Simulation summary

formula & symmetry & case & expt. & theory & remark & result \\
\hline
Ga$_6$NP$_2$As$_3$ & Pm, #6 & point defect S$_\text{N}$, substitution level 1/4 & - & MS0 & doubtful: it includes the strain energy of another functional's geometry & substitution energy -1.87 eV \\
Ag$_5$Au$_4$ & I4/mmm, #139 & (110) surface plane, d$_{slab}$ = 12.2 Å & - & mBEEF & doubtful: it includes the strain energy of another functional's geometry & γ$_{surf}$ 0.77 J/m2 \\
Sn$_2$Ni$_8$Sb & Immm, #71 & - & - & PBEsol & - & bulk modulus B 173 GPa \\
GaAlNb$_6$C$_2$ & Amm2, #38 & - & - & PBEsol & - & reflectivity at 589 nm 50.90 %; index of refraction at 589 nm 3.517; index of refraction at 193 nm 1.989; extinction coefficient κ (λ = 193 nm) 2.097 \\
TiMo3Te8 & Pmm2 & I substituting for Te (site 3 of 4), 1 in 16 & - & r2SCAN & - & N(E) within ~0.4 eV of E$_F$ 0.343 states/eV per atom \\
bixbyite indium sesquioxide & Ia$\bar{3}$, #206 & point defect Ti$_\text{In}$ (site 1 of 2), substitution level 1/16 & - & r2SCAN & - & unit-cell edge length a 10.14 Å; average distance from the dopant site to its 6 nearest neighbors 2.003 Å; change in average atomic volume -0.538 % \\
Y4Ru2Ag & R-3m & - & - & PET-OMat-S (machine-learned potential) & - & volume 23.4 A^3/atom \\
Ga$_4$Ni$_2$Ca$_3$ & C2/m, #12 & (010) surface plane, d$_{slab}$ = 6.4 Å & - & HSE06 & - & WF 2.94 eV \\
Li6Ac2As3P & Cm & - & - & r2SCAN & - & reciprocal of the direction-averaged inverse hole effective mass 0.396 m_0; Hill-averaged shear modulus G$_H$ 39.52 GPa; Young's modulus (Voigt–Reuss–Hill average) 94.51 GPa; ΔH$_{mix}$ relative to Li$_3$AcP$_2$ (P$\bar{3}$m1) and Li$_3$AcAs$_2$ (P$\bar{3}$m1) 1.859 meV per atom; Hill-averaged Poisson ratio 0.196; polycrystalline longitudinal elastic wave velocity v$_l$ 4.503 km s⁻¹ \\
NiWO$_4$ (nickel tungsten oxide) & P2$_1$/c, #14 & - & NiWO4 (P2/c): ordered moment 2.25 μB (for Ni, by neutron diffraction, on a single crystal) & PBEsol+U & - & largest single-site spin moment (m$_{max}$) 1.701 μ_B \\
CuRh$_3$Sc$_4$ & P4/mmm, #123 & - & - & SevenNet-l3i5 (machine-learned potential) & - & bulk modulus B 121 GPa \\
ZrNb2WN4 & P3m1 & (11-20) surface, 7.4 Å film & - & r2SCAN+SOC & - & WF 3.88 eV \\
Co$_{10}$ZrLa & Pmmm, #47 & point defect Vac$_\text{Co}^{0}$ (site 3 of 5), supercell of 24 atoms & - & PBEsol & - & N(E) within ~0.4 eV of E$_F$ 1.351 states/eV per atom; DOS spin polarization near E$_F$ -57.98 %; total spin magnetic moment of the cell 24.35 μ_B; largest single-site spin moment (m$_{max}$) 1.470 μ_B \\
Mg7Ga4 & P-6m2 & Si substituting for Ga (11-fold site), 1 in 12 & - & PBEsol & - & N(E) within ~0.4 eV of E$_F$ 0.314 states/eV per atom \\
Ge$_2$SeTe & R3m, #160 & freestanding sheet, 1-layer & - & vdW-DF-cx & doubtful & valence band maximum below the vacuum level 4.04 eV \\
In3Al2Sb5 & R3m & Ga substituting for Al (site 2 of 2), 1 in 8 & - & LDA & doubtful: it includes the strain energy of another functional's geometry & substitution energy 0.11 eV \\
Al$_2$Y$_3$ & P4/mbm, #127 & point defect Vac$_\text{Al}^{0}$, supercell of 30 atoms & - & HSE06 & - & N(E) within ~0.4 eV of E$_F$ 0.792 states/eV per atom \\
AlIn$_3$P$_2$SbAs & Cm, #8 & - & - & LDA & - & Hill-averaged shear modulus G$_H$ 31.21 GPa; Young's modulus (Voigt–Reuss–Hill average) 80.52 GPa; highest Γ-point phonon frequency of the simulation cell 378.9 cm-1; Hill-averaged Poisson ratio 0.290; empirically estimated Vickers hardness 4.712 GPa; polycrystalline longitudinal elastic wave velocity v$_l$ 4.599 km s⁻¹ \\
Zr3C2Si & P63/mmc & Ga substituting for Si, 1 in 8 & - & HSE06 & - & N(E) within ~0.4 eV of E$_F$ 0.230 states/eV per atom \\
MgGeP2O8 & C2/m & neutral H interstitial, 48-atom cell, from the pure elements & - & PET-OMat-S (machine-learned potential) & - & ΔE$_f$ -0.13 eV \\
TaCoSr$_2$O$_6$ & Fm$\bar{3}$m, #225 & point defect Ir$_\text{Co}$, substitution level 1/4 & - & HISS & doubtful & computed largest gap near E$_F$ 0.881 eV \\
NbMoSSe3 & Pmm2 & neutral Nb vacancy (next to 6 Se), 24-atom cell, from the pure elements & - & r2SCAN+D3(BJ) & doubtful: the cell, or its vacuum, may be too small for this result & ΔE$_f$ 5.22 eV \\
ZnVSrF$_6$ & P312, #149 & (11$\bar{2}$0) surface plane, d$_{slab}$ = 8.1 Å & - & r2SCAN & - & magnetic moment per atom 0.33 Bohr magnetons per atom \\
Al$_3$V$_2$ & P4/m, #83 & - & - & PBEsol & - & N(E) within ~0.4 eV of E$_F$ 0.718 states/eV per atom \\
Ti3Ta3GeSi2 & P-62m & - & - & r2SCAN & - & D$_{calc}$ 9.484 g/cm^3; ⟨d$_{NN}$⟩ 2.583 Å; unit-cell edge length a 6.817 Å; c 3.547 Å; mean separation ⟨d⟩ between tantalum and its 11 closest neighbors 2.870 Å \\
Mo$_3$TiS$_7$Se & Pm, #6 & point defect S$_\text{Mo}^{0}$ (next to 5 S and 1 Se), supercell of 24 atoms & - & GFN1-xTB (tight binding) & doubtful: it relaxed to a cell whose proportions differ from the given one's by over 8% & N(E) within ~0.4 eV of E$_F$ 0.516 states/eV per atom \\
AlGa$_5$InP$_7$ & Imm2, #44 & - & - & MGGAC & - & computed largest gap near E$_F$ 2.097 eV; computed highest occupied to lowest unoccupied eigenvalue gap 2.097 eV \\
InZnNO & Pca2$_1$, #29 & (100) surface plane, d$_{slab}$ = 11.7 Å & - & PBEsol & - & valence band maximum below the vacuum level 5.49 eV \\
PVS$_4$ & C2/m, #12 & freestanding sheet, layer count 2 & - & r2SCAN+D3(BJ) & - & N(E) within ~0.2 eV of E$_F$ 0.393 states/eV per atom; DOS spin polarization near E$_F$ 97.08 %; largest single-site spin moment (m$_{max}$) 1.803 μ_B \\
SnZr$_2$Pb$_3$O$_9$ & Cm, #8 & - & - & AM05 & doubtful & CBM effective mass 0.37 m_0 \\
Hg$_2$ZnCdSTe$_3$ & Amm2, #38 & - & - & BEEF-vdW & - & bulk modulus B 36 GPa \\
Al$_2$Zn$_4$Ag$_3$ & C2/m, #12 & point defect Vac$_\text{Ag}^{0}$ (next to 2 Ag, 3 Al and 7 Zn), 36-site supercell, all Δμ = 0 relative to the elemental phases & - & r2SCAN+D4 & - & ΔE$_f$ 0.57 eV \\